Compound & Symmetry & Case & experimental value & Theory & Remark & Result \\
\hline
CdCl2-type NiI2 & R-3m & - & a = 3.892 Å (CdCl2 type), density 5.83 g/cm³ (hexagonal) & rev-vdW-DF2 & not the ground state & lattice parameter along the a axis 3.915 Å; unit-cell parameter c 19.55 Å; density 6.001 g/cm³; mean NN distance 2.720 Å \\
TaWTe4 & P-6m2 & -1% biaxial strain in the (0001) plane & - & rev-vdW-DF2 & - & lattice parameter along the a axis 3.568 Å; unit-cell parameter c 14.04 Å; density 9.387 g/cm³; mean NN distance 2.764 Å; smallest first-neighbour distance of tungsten 2.743 Å; maximum first-shell W–neighbour separation r$_{max}$ 2.743 Å \\
tetragonal ordered MnGa$_{0.5}$Al$_{0.5}$Ge & P4mm, tetragonal & - & - & DFT (PBEsol) & - & lattice parameter along the a axis 3.877 Å; unit-cell parameter c 5.793 Å; density 6.710 g/cm³; mean NN distance 2.506 Å; smallest first-neighbour distance of germanium 2.502 Å; maximum first-shell Ge–neighbour separation r$_{max}$ 2.744 Å \\
tetragonal CdAs$_{2}$ & I4$_{1}$22, tetragonal & - & a = 7.954, c = 4.678 Å, density 5.86 g/cm³ (293 K) & r2SCAN meta-GGA & - & lattice parameter along the a axis 8.052 Å; unit-cell parameter c 4.711 Å; density 5.703 g/cm³; mean NN distance 2.537 Å \\